Computed values

crystal	symmetry	system	method	remark	highest Γ-point phonon frequency [1/cm]	observed
orthorhombic Nb4CN3	Pmmm	-	SevenNet-0 (machine-learned potential)	without LO-TO splitting	590	-
hexagonal silicon(IV) oxide	P6_322	at 8 GPa	DFT (PBE)	without LO-TO splitting	1313	SiO2 (P42/mnm) at ambient pressure: highest zone-centre phonon = 966.2 cm⁻¹ (Raman)
beta-stannous telluride	-	-	DFT (PBEsol)	without LO-TO splitting	33	zone-centre TO phonon = 3.2 meV (rock salt, 4 K)
monoclinic HfWTi2Si4	Pm	-	PET-OMAD-S (machine-learned potential)	without LO-TO splitting	439	-
tetragonal MnGa	P4/mmm	at the lattice parameters of TiGa	PET-OMat-S (machine-learned potential)	without LO-TO splitting	186	-
tetragonal MoWO6	P4/mmm	-	PET-OMat-S (machine-learned potential)	without LO-TO splitting	948	-
trigonal InGaPSb	P3m1	-	PBE+D3(BJ)	without LO-TO splitting	330	-
hexagonal LaCd2	P6/mmm	-	DFT-LDA	without LO-TO splitting	143	-
Pb2SSe	R3m	-	DFT (PBE)	without LO-TO splitting	173	-
tungsten(IV) selenide	-	2D sheet, under an in-plane biaxial strain of +1%	GFN1-xTB (tight binding)	without LO-TO splitting	306	-
monoclinic Sc3InN4	C2/m	-	DFT (PBEsol)	without LO-TO splitting	612	-
Ga2AsBi	P-4m2	-2.25% biaxial strain in the (110) plane	SevenNet-0 (machine-learned potential)	without LO-TO splitting	196	-
Sn3TeSe5	P31m	-	PET-MAD-S 1.6 (machine-learned potential)	without LO-TO splitting	241	-
orthorhombic BaAg2ZrTe4	Cmm2	at 1 GPa	MACE-MPA-0 (machine-learned potential)	without LO-TO splitting	226	-
cubic CuNiAuZn	F-43m	-	PET-OMat-S (machine-learned potential)	without LO-TO splitting	196	-
YAg2InH8	I-4	-	PET-MAD-S 1.6 (machine-learned potential)	without LO-TO splitting	1444	-